[r²SCAN] Cd2SiGeN4 (P2221), 2 + 2 superlattice: average volume per atom = 12.5 Å³ per atom
[PBEsol+DMFT] Mn4Co2SnSi (P-4m2, #115), 1 + 1 superlattice: maximum PM-phase persistent d-shell moment = 3.076 μB, largest instantaneous d-shell magnetic moment = 3.328 μB
[EAM (force field)] Fe3Co3Ni2 (P2/m, #10), 1 + 1 superlattice: bulk modulus = 151 GPa
[PET-OMat-S (machine-learned potential)] Hf6SnGeN2 (Amm2), 1 + 1 superlattice: average volume per atom = 17.0 Å³ per atom
[r2SCAN-L] WIr2Pt2 (P4/n, #85), 2 + 2 superlattice (remark: doubtful: it includes the strain energy of another functional's geometry): ΔEf = -0.18 eV per atom
[SOGGA] BaMgBiH (P4/nmm): directional harmonic mean hole mass ⟨1/mh*⟩⁻¹ = 0.220 m_e
[GGA-PBEsol] L11 PtAg: ΔEf = -0.04 eV per atom
[PET-MAD-S 1.6+D3(BJ) (machine-learned potential)] Ga2TeSe, two-dimensional crystal, two layers, turned 180°, Se over Ga: adhesion energy between the two layers = 0.287 J/m^2
[MS-B86bl] FrKAgAuTe2 (P3m1, #156), 1 + 1 superlattice: average volume per atom = 36.3 Å³ per atom
[GGA-PBEsol] PtGeTe (P2_13, #198) (remark: doubtful: the gap is so narrow that the bands may be inverted): average electron effective mass = 1.04 m_e
[HSEsol] Ti2Co2SiGe (P2_1/m, #11), 2 + 2 superlattice: average volume per atom = 12.7 Å³ per atom
[GGA-PBEsol] MgCdC3 (P2/m, #10), 1 + 1 superlattice: median photon energy of the optical transitions = 3.499 eV
[MACE-MPA-0 (machine-learned potential)] LiHg2InSe2S2 (P-4, #81), 2 + 2 superlattice: bulk modulus = 36 GPa
[GGA-PBEsol] VAu2 (Immm, #71): average volume per atom = 15.9 Å³ per atom [observed: VAu2 (Cmcm): volume 15.93 Å³/atom (diffraction)]
[GGA-PBEsol] hcp Ag (P63/mmc): bulk modulus = 118 GPa [observed: Ag (Fm-3m): bulk modulus 105 GPa]
[r²SCAN] Ti2Al3Pt3 (R-3m), 2 + 2 superlattice: crystal density = 10.38 g/cc, mean NN distance = 2.650 Å, unit-cell edge length a = 5.569 Å, unit-cell parameter c = 27.23 Å, average nearest-neighbor distance around Al (CN = 12) = 2.795 Å, average nearest-neighbor distance around Pt (CN = 12) = 2.779 Å
[r²SCAN] InGaP2 (P3m1, #156), 3 + 3 superlattice: average volume per atom = 22.9 Å³ per atom
[MACE-MPA-0 (machine-learned potential)] MoWNi6 (P4/mmm), 1 + 1 superlattice: ΔEf = 0.03 eV per atom
[MACE-MPA-0 (machine-learned potential)] MnFeNi4GaSi (P4/mmm), 1 + 1 superlattice: average volume per atom = 11.7 Å³ per atom
[AM05] Rb2CuAuC4 (P4/mmm), 1 + 1 superlattice: average volume per atom = 26.0 Å³ per atom
[PET-OMat-S (machine-learned potential)] Sc4Mn2Fe2Si3Ge (Pm, #6), 2 + 2 superlattice: θD^el = 442.9 K
[GGA-PBEsol] CoFeAl4 (P4/mmm, #123): total magnetic moment per atom = 0.06 μ_B/atom
[DFT-LDA] rocksalt indium monoselenide: density of states within about 0.4 eV of the Fermi energy = 0.440 states/eV per atom
[GGA-PBEsol] SrSb2 (P2_1/m, #11): calculated energy band gap = 0.00 eV